Calculated properties

ZrGaTl2 (I4/mmm)
functional: r2SCAN
remark: without LO-TO splitting
maximum zone-center phonon frequency (no LO-TO splitting): 163 cm-1

TaCr2Mn (F-43m), +2.4% biaxial strain parallel to (111)
functional: AM05
remark: without LO-TO splitting
maximum zone-center phonon frequency (no LO-TO splitting): 281 cm-1

double perovskite LiLa2NbO6, +1% biaxial strain parallel to (001)
functional: r2SCAN
remark: without LO-TO splitting
maximum zone-center phonon frequency (no LO-TO splitting): 711 cm-1

delafossite CuInO2 (R-3m), +3.6% shear deformation between [11-20] and [1-100]
functional: HSE06
remark: without LO-TO splitting
maximum zone-center phonon frequency (no LO-TO splitting): 676 cm-1
measured: unstrained CuInO2 (3-layer polytype, R-3m): highest zone-centre phonon = 678 cm⁻¹ (powder, Raman)

GaAlP2 (C2/m)
functional: r2SCAN
remark: without LO-TO splitting
maximum zone-center phonon frequency (no LO-TO splitting): 469 cm-1

SrLa2S2F4 (I4/mmm), +1% biaxial strain in the (001) plane
functional: PBEsol
remark: without LO-TO splitting
maximum zone-center phonon frequency (no LO-TO splitting): 373 cm-1

LaTeF (P63/mmc)
functional: AM05
remark: without LO-TO splitting
maximum zone-center phonon frequency (no LO-TO splitting): 249 cm-1

MnRh2Ti (Fm-3m)
functional: HSE06
remark: without LO-TO splitting
maximum zone-center phonon frequency (no LO-TO splitting): 251 cm-1

La2Bi (I4/mmm)
functional: PET-MAD-S 1.6 (machine-learned potential)
remark: without LO-TO splitting
maximum zone-center phonon frequency (no LO-TO splitting): 104 cm-1

Ti4Fe (I4/m), under 3 GPa pressure
functional: PBEsol
remark: without LO-TO splitting
maximum zone-center phonon frequency (no LO-TO splitting): 293 cm-1

LiYPtSn (F-43m)
functional: PBEsol
remark: without LO-TO splitting
maximum zone-center phonon frequency (no LO-TO splitting): 333 cm-1

3R-WS2 (R3m), +2.25% shear deformation between [11-20] and [0001]
functional: rVV10
remark: without LO-TO splitting
maximum zone-center phonon frequency (no LO-TO splitting): 412 cm-1
measured: WS2 (P63/mmc): highest zone-centre phonon = 438 cm⁻¹ (at 300 K, by infrared reflectance, on a pressed pellet)

NbAs2 (C2/m), -1.5% biaxial strain parallel to (100)
functional: PBEsol
remark: without LO-TO splitting
maximum zone-center phonon frequency (no LO-TO splitting): 301 cm-1
measured: unstrained NbAs2 (monoclinic, C2/m): highest zone-centre phonon = 300 cm⁻¹ (single crystal, 10 K, polarized Raman scattering)

Sn4GePb3 (Pmm2)
functional: PBEsol
remark: without LO-TO splitting
maximum zone-center phonon frequency (no LO-TO splitting): 191 cm-1

ZrNiCuAl (P6_3mc)
functional: EAM (force field)
remark: without LO-TO splitting
maximum zone-center phonon frequency (no LO-TO splitting): 303 cm-1

In4LaY (F-43m)
functional: PET-MAD-S 1.6 (machine-learned potential)
remark: without LO-TO splitting
maximum zone-center phonon frequency (no LO-TO splitting): 187 cm-1

ZrVLi (P4/nmm), under 2.5 GPa pressure
functional: PBEsol
remark: without LO-TO splitting
maximum zone-center phonon frequency (no LO-TO splitting): 376 cm-1

Ti2NbC2Si (P-6m2)
functional: PET-MAD-S 1.6 (machine-learned potential)
remark: without LO-TO splitting
maximum zone-center phonon frequency (no LO-TO splitting): 632 cm-1

HgCdSTe (R3m)
functional: PET-OMAD-S (machine-learned potential)
remark: without LO-TO splitting
maximum zone-center phonon frequency (no LO-TO splitting): 255 cm-1

Pb4ZnS2Te3 (R3m)
functional: r2SCAN
remark: without LO-TO splitting
maximum zone-center phonon frequency (no LO-TO splitting): 220 cm-1

Sc2InGaN4 (P4mm)
functional: PBEsol
remark: without LO-TO splitting
maximum zone-center phonon frequency (no LO-TO splitting): 681 cm-1

NaAcPb2Se4 (I4/mmm)
functional: r2SCAN
remark: without LO-TO splitting
maximum zone-center phonon frequency (no LO-TO splitting): 149 cm-1

InGa3AlSb5 (R3m), +2% biaxial strain parallel to (0001)
functional: GAM
remark: without LO-TO splitting
maximum zone-center phonon frequency (no LO-TO splitting): 287 cm-1

Ti3Mn2Fe (P4/mmm)
functional: GAM
remark: doubtful; without LO-TO splitting
maximum zone-center phonon frequency (no LO-TO splitting): 250 cm-1

Pb2SnSSe2 (Imm2)
functional: r2SCAN
remark: without LO-TO splitting
maximum zone-center phonon frequency (no LO-TO splitting): 178 cm-1

Z-phase NbCrN, [001] axis strained uniaxially by -2%
functional: HSE06
remark: without LO-TO splitting
maximum zone-center phonon frequency (no LO-TO splitting): 627 cm-1

cubic BaFeO3 (Pm-3m), -1.2% biaxial strain in the (111) plane
functional: PBEsol
remark: without LO-TO splitting
maximum zone-center phonon frequency (no LO-TO splitting): 472 cm-1

Nb3Pt2 (I4/mmm)
functional: r2SCAN
remark: without LO-TO splitting
maximum zone-center phonon frequency (no LO-TO splitting): 239 cm-1

Hf2RuNi (P4/mmm)
functional: PET-OMat-S (machine-learned potential)
remark: without LO-TO splitting
maximum zone-center phonon frequency (no LO-TO splitting): 179 cm-1

W3MoS5Se3 (P3m1)
functional: rVV10
remark: without LO-TO splitting
maximum zone-center phonon frequency (no LO-TO splitting): 436 cm-1

CaYC4 (Cmmm), [001] axis strained uniaxially by +3%
functional: HSE06
remark: without LO-TO splitting
maximum zone-center phonon frequency (no LO-TO splitting): 1870 cm-1

HfZr3Ga4 (Cm)
functional: PET-OMAD-S (machine-learned potential)
remark: without LO-TO splitting
maximum zone-center phonon frequency (no LO-TO splitting): 249 cm-1